DFT (PBEsol) predicts that a freestanding sheet of PbSe (remark: without LO-TO splitting) has a highest optical phonon frequency at Γ of 199 cm⁻¹.
Measurements on AgInSe2 (I-42d) find a highest zone-centre phonon of 219 cm⁻¹ (single crystal, polarised far-infrared reflectivity at room temperature). DFT-LDA predicts that chalcopyrite AgInSe2 (I-42d) (remark: without LO-TO splitting) has a highest optical phonon frequency at Γ of 211 cm⁻¹.
PET-OMat-S (machine-learned potential) predicts that ordered GeSe0.4Te0.6 (R-3m) (remark: without LO-TO splitting) has a highest optical phonon frequency at Γ of 185 cm⁻¹.
DFT (PBE) predicts that AsClCu2 (P3m1) (remark: without LO-TO splitting) has a highest optical phonon frequency at Γ of 277 cm⁻¹.
DFT (PBE) gives Ge2N2O (Cmc21) (remark: without LO-TO splitting) a highest optical phonon frequency at Γ of 856 cm⁻¹.
SevenNet-0 (machine-learned potential) predicts that InAgO (P4/mmm) (remark: doubtful: it relaxed to a cell whose proportions differ from the given one's by over 8%; without LO-TO splitting) has a highest optical phonon frequency at Γ of 242 cm⁻¹.
DFT-LDA gives AlAsBSb (P3m1) (remark: without LO-TO splitting) a highest optical phonon frequency at Γ of 558 cm⁻¹.
PET-MAD-S 1.6 (machine-learned potential) predicts that Cd2MgSeTe2 (P3m1) (remark: without LO-TO splitting) has a highest optical phonon frequency at Γ of 298 cm⁻¹.
DFT (PBE) predicts that Cu2Mg3O5 (I4/mmm) (remark: without LO-TO splitting) has a highest optical phonon frequency at Γ of 536 cm⁻¹.
DFT (PBE) predicts that D022 NbAl3 (I4/mmm) (remark: without LO-TO splitting) has a highest optical phonon frequency at Γ of 350 cm⁻¹.
DFT (PBEsol) gives In2SbCl (Pmn21) (+2% uniaxial strain along [010]) (remark: without LO-TO splitting) a highest optical phonon frequency at Γ of 214 cm⁻¹.
PET-MAD-S 1.6+D3(BJ) (machine-learned potential) predicts that Au3ClCsP (P3m1) (remark: doubtful: it relaxed to a cell whose proportions differ from the given one's by over 8%; without LO-TO splitting) has a highest optical phonon frequency at Γ of 378 cm⁻¹.